First-principles data

## LaTa3O9 (space group P4/mmm)
DFT (r2SCAN) results
V/N: 14.2 Å^3/atom
expt.: LaTa3O9 (Pnma): volume 12.11 Å³/atom (diffraction)

## K2Cu(SO4)2·2H2O (space group P21/c)
r²SCAN+rVV10 results
V/N: 11.4 Å^3/atom

## Li3Mn2Cr3S8 (space group P-3m1)
r²SCAN+rVV10 results
V/N: 15.8 Å^3/atom

## BaCa2P2 (space group P-3m1)
r²SCAN+rVV10 results
V/N: 30.5 Å^3/atom